We ran r²SCAN on InIr₅Hf₂B₂ (P4/mbm, #127) and found that its volume per atom is 14.2 Å³/atom.
We ran r²SCAN+rVV10 on In₄CuK₃Se₈ (P2₁, #4) and found that its volume per atom is 27.9 Å³/atom.
We ran OFR2 on cubic inverse Heusler GaIrMn₂ and found that its volume per atom is 12.7 Å³/atom.
We ran r²SCAN on Nb₂ON₂F (Cmmm, #65) and found that its volume per atom is 11.9 Å³/atom.
We ran r²SCAN0 on GeSiO₄ (I4̄, #82) and found that its volume per atom is 15.3 Å³/atom.
When Mg₂Ga₂WO₆H₂Se₂ (P3m1, #156) is calculated with r²SCAN+rVV10, the volume per atom is 12.1 Å³/atom.
When In₄ZnHg₃Cs₄Te₁₂ (C2/c, #15) is calculated with r²SCAN, the volume per atom is 40.8 Å³/atom.
When TeOBr₂ (Imm2, #44) is calculated with HSE06+D3, the volume per atom is 27.2 Å³/atom.
When BiLiSe₂ (P3m1, #156) is calculated with r²SCAN+rVV10, the volume per atom is 26.1 Å³/atom.
We ran r²SCAN+rVV10 on AuSbTe (P2₁2₁2₁, #19) and found that its volume per atom is 28.3 Å³/atom.
We ran r²SCAN+rVV10 on aluminum antimonide (AlSb) (Cm, #8) and found that its volume per atom is 30.0 Å³/atom. Measurements on AlSb (F-43m) find a volume of 28.86 Å³/atom (diffraction).
We ran r²SCAN on BeMn₃CrDy₄B₁₅ (Pm, #6) and found that its volume per atom is 9.8 Å³/atom.
We ran r²SCAN+rVV10 on NbTlSe₃ (Cmc2₁, #36) and found that its volume per atom is 26.6 Å³/atom.
When Be₅O₅H (Cm, #8) is calculated with r²SCAN, the volume per atom is 7.1 Å³/atom.
We ran r²SCAN+rVV10 on gamma-In2Se3 (P61) and found that its volume per atom is 29.0 Å³/atom. In experiments on it, the volume is 28.22 Å³/atom (diffraction).
We ran r²SCAN on LiPN2 (I-42d) and found that its volume per atom is 9.3 Å³/atom. Experimentally, it has a volume of 9.31 Å³/atom (diffraction).
When Zr₄ScLi₂Se₈ (C2/m, #12) is calculated with r²SCAN, the volume per atom is 21.2 Å³/atom.
When Ti₃MgN₄ (Cmmm, #65) is calculated with r²SCAN, the volume per atom is 9.5 Å³/atom.
We ran optB86b-vdW on Sn₂PbAs₂ (R3̄m, #166) and found that its volume per atom is 26.8 Å³/atom.
We ran r²SCAN+rVV10 on In₄O₁₁N₂ (C2/c, #15) and found that its volume per atom is 13.6 Å³/atom.
When Ni₃O₄ (C2/m, #12) is calculated with r²SCAN+U, the volume per atom is 9.8 Å³/atom.
When MnCrV₂Si (R3m, #160) is calculated with r²SCAN, the volume per atom is 12.4 Å³/atom.
We ran r²SCAN on Cu₂MgLi₃Si₂ (P4̄m2, #115) and found that its volume per atom is 13.1 Å³/atom.
When Sn₂In₄ZnCdAs₈ (P4̄, #81) is calculated with rev-vdW-DF2, the volume per atom is 28.1 Å³/atom.
We ran r²SCAN on Y5Ga2Pb13 (P2/m) and found that its volume per atom is 27.5 Å³/atom.
We ran GGA-PBEsol on ScMoC2 (R-3m) and found that its volume per atom is 10.8 Å³/atom.
We ran r²SCAN+rVV10 on Ir₂PtCs₂Te₆ (P3̄1m, #162) and found that its volume per atom is 33.2 Å³/atom.
We ran r²SCAN on Ni₂TiHfGe₂ (P4̄m2, #115) and found that its volume per atom is 15.6 Å³/atom.
When Nb₃TaTi₈Ga₄Sc₄Sb₄O₄₈ (Cm, #8) is calculated with r²SCAN, the volume per atom is 11.0 Å³/atom.
We ran r²SCAN on PdSi₂ (Fm3̄m, #225) and found that its volume per atom is 16.0 Å³/atom.
We ran r²SCAN+rVV10 on NiBi2 (Fm-3m) and found that its volume per atom is 23.8 Å³/atom.
When Hg₆Cu₇ (I4̄3m, #217) is calculated with r²SCAN, the volume per atom is 16.3 Å³/atom.